Computed values

As measured, Se (P3221) has a smallest direct gap of 1.95 eV (at an unstated temperature). At the DFT-HSE06 level, Se (space group R-3) shows a theoretical smallest direct band-gap energy Eg,dir of 2.28 eV.
Experiment gives Na2ZrCl6 (P-3m1) a density of 2.43 g/cm³ (298 K). According to HSE06+D3, sodium zirconium chloride (Na2ZrCl6) (space group #162) has a theoretical smallest direct band-gap energy Eg,dir of 4.97 eV and a ρ of 2.65 g/cc.
At the DFT-r2SCAN level, potassium lithium thallium chloride (K2LiTlCl6) (space group #225) shows a theoretical smallest direct band-gap energy Eg,dir of 2.12 eV.
At the DFT-HSE06 level, defect chalcopyrite Al2HgS4 shows a theoretical smallest direct band-gap energy Eg,dir of 3.28 eV.
According to DFT-HSE06, rubidium tantalum selenide (RbTaSe3) (space group #36) has a theoretical smallest direct band-gap energy Eg,dir of 0.19 eV.
At the DFT-HSE06 level, platinum dibromide (PtBr2) (space group #12) shows a theoretical smallest direct band-gap energy Eg,dir of 2.54 eV.
Experimentally, Mg3BN3 (tetragonal, high-pressure phase) has a density of 2.75 g/cm³. At the r2SCANh level, Mg3BN3 (space group P-6m2) shows a theoretical smallest direct band-gap energy Eg,dir of 2.55 eV, a ρ of 2.42 g/cc and an energy above the convex hull of competing phases of 22 meV per atom.
According to DFT-HSE06, AuTeBr7 (space group P1) has a theoretical smallest direct band-gap energy Eg,dir of 2.01 eV.
At the r2SCAN+rVV10 level, La2OC2N4 (space group #15) shows a theoretical smallest direct band-gap energy Eg,dir of 3.18 eV.
At the HSEsol level, cesium telluride (Cs2Te5) (space group #63) shows a theoretical smallest direct band-gap energy Eg,dir of 0.92 eV, a theoretical Eg (with SOC) of 0.82 eV, a ρ of 5.24 g/cc and an energy above the convex hull of competing phases of -9 meV per atom.
According to DFT-HSE06, NiFeO(AsO4) (space group C2/c) has a theoretical smallest direct band-gap energy Eg,dir of 3.16 eV and a ρ of 4.77 g/cc.
In the lab, NiBr2 (R-3m) shows a band gap of 3.5 eV (single crystal, 100 K, photoconductivity). According to DFT-HSE06, NiBr2 (space group R-3m) has a theoretical smallest direct band-gap energy Eg,dir of 3.51 eV.
According to DFT-HSE06, Pb4Ba3Te5Se2 (space group #160) has a theoretical smallest direct band-gap energy Eg,dir of 1.44 eV.
At the r2SCAN+U level, lithium aluminum vanadium oxide (Li5Al3V2O10) (space group #12) shows a theoretical smallest direct band-gap energy Eg,dir of 1.34 eV.
At the HSEsol level, TlBSe3 (space group #9) shows a theoretical smallest direct band-gap energy Eg,dir of 2.13 eV, a ρ of 6.30 g/cc and an energy above the convex hull of competing phases of 1 meV per atom.
At the r2SCANh level, InLuTeO6 (space group #150) shows a theoretical smallest direct band-gap energy Eg,dir of 4.34 eV, a theoretical Eg (with SOC) of 4.30 eV, a ρ of 7.48 g/cc and an energy above the convex hull of competing phases of -17 meV per atom.